Calculated properties

When ordered Si₀.₅Ge₀.₅ (No. 119) (+3% [110] uniaxial strain, lateral dimensions fixed) is calculated with Tersoff (force field), the strain energy is 8.361 meV/atom and the uniaxial stress (tension positive) is 4.094 GPa.
When ReVTa (No. 74) (uniaxially strained by +2% along [001]) is calculated with PBE, the mean density of states in a window of roughly ±0.2 eV centred on E_F is 0.919 states/eV per atom.
We ran PBEsol on ordered MnS₀.₅Te₀.₅ (No. 166) (uniaxially strained by +1.2% along [0001]) and found that its unit-cell edge length a is 3.707 Å, its cell parameter along the c axis is 18.26 Å, its crystal density is 6.178 g/cm^3, its mean nearest-neighbor separation is 2.537 Å, its shortest Te nearest-neighbour distance is 2.857 Å and its maximum distance from Te to its first-shell neighbors is 2.857 Å.
When Pd₃Si₂ (No. 187) is calculated with PET-OMat-S (machine-learned potential), the lowest zone-center optical phonon frequency (negative if imaginary) is -100.6 cm⁻¹.
When V₂OTeI₂ (No. 99) (pressure: 2 GPa) is calculated with rev-vdW-DF2, the atomic volume is 21.5 Å3/atom.
When Sb₂SSeTe (No. 160) is calculated with PBE+D3, the arithmetic mean of the Voigt and Reuss shear moduli is 24.55 GPa, the Hill-averaged Young's modulus is 60.78 GPa, the C11 is 88.64 GPa, the C12 is 25.03 GPa and the C13 is 23.85 GPa.
When antiperovskite SnCo₃C (biaxial ε_∥ = +2.4%, (001) plane) is calculated with PBE, the mean density of states in a window of roughly ±0.2 eV centred on E_F is 0.771 states/eV per atom, the spin polarization near the Fermi level is -26.97 %, the maximum spin magnetic moment on a single atom is 0.707 μ_B, the strain energy is 14.64 meV/atom and the mean biaxial stress (tension positive) is 8.320 GPa.
When AlInAsSb (No. 25) (biaxial ε_∥ = -0.75%, (100) plane) is calculated with PBE, the calculated minimum direct energy gap is 0.175 eV.
When Si₇Ge₃Sn₄ (No. 160) (pressure: 4.5 GPa) is calculated with PBE, the mean density of states in a window of roughly ±0.4 eV centred on E_F is 0.130 states/eV per atom.
When ScCl (scandium monochloride) (No. 166) is calculated with r²SCAN+rVV10, the atomic volume is 23.3 Å3/atom.
When rhombohedral LaGaO₃ (No. 167) (biaxial ε_∥ = +1.2%, (0001) plane) is calculated with r2SCAN, the lowest zone-center optical phonon frequency (negative if imaginary) is 58.91 cm⁻¹.
When SnTiTe₄ (No. 10) (using the TiPtTe₄ cell parameters) is calculated with SCAN, the mean density of states in a window of roughly ±0.2 eV centred on E_F is 0.496 states/eV per atom.
We ran r2SCAN on NaPSe2 (C2/m) and found that its ΔH_f is -0.58 eV/atom.
We ran r2SCAN on WCa₂TeO₈ (No. 82) (biaxial ε_∥ = -1%, (100) plane) and found that its atomic volume is 13.0 Å3/atom.
When NbTi₃ (No. 139) is calculated with rev-vdW-DF2, the mean density of states in a window of roughly ±0.2 eV centred on E_F is 1.652 states/eV per atom, the average v_F is 2.282 10⁵ m/s and the total-energy difference E − E_Pm3̄m is -5.66 meV/atom.
We ran PBE on Nb₂TaCO₂ (No. 8) (using the TaNb₂CN₂ cell parameters) and found that its mean nearest-neighbor separation is 2.211 Å and its mean distance between the oxygen site and the 6 closest atoms is 2.261 Å.
We ran PET-OMAD-S (machine-learned potential) on ZnGeN₂ (zinc germanium nitride) (No. 160) (remark: without LO-TO splitting) and found that its maximum zone-center phonon frequency (no LO-TO splitting) is 761 cm⁻¹. In experiments on ZnGeN2 (Pna21), the highest zone-centre phonon is 785.9 cm⁻¹ (single crystal, polarized micro-Raman).
We ran PBE on MgPbSe₂ (No. 187) (remark: doubtful) and found that its mean density of states in a window of roughly ±0.2 eV centred on E_F is 0.195 states/eV per atom.
When Sc₂Se₂Te (No. 160) (biaxial ε_∥ = -1%, (0001) plane) is calculated with PBE+D3(BJ), the unit-cell edge length a is 3.841 Å, the cell parameter along the c axis is 28.53 Å, the crystal density is 5.130 g/cm^3, the mean nearest-neighbor separation is 2.720 Å, the shortest Te nearest-neighbour distance is 2.794 Å and the maximum distance from Te to its first-shell neighbors is 2.794 Å.
We ran rev-vdW-DF2 on Sc4C2Ge (R3m) and found that its atomic volume is 18.7 Å3/atom.
We ran r2SCAN on Cs2LiInCl6 (R-3m) and found that its direction-averaged hole mass m_h (harmonic mean) is 1.721 m_0.
We ran PBEsol on InCdLa₆C₂ (No. 123) and found that its ΔH_f is -0.23 eV/atom.
We ran LDA on AlGa₂PAs₂ (No. 156) and found that its lowest zone-center optical phonon frequency (negative if imaginary) is 58.09 cm⁻¹.
When Mo₂W₂Se₃Te₅ (No. 6) is calculated with PBE+D3(BJ), the mean density of states in a window of roughly ±0.4 eV centred on E_F is 0.316 states/eV per atom.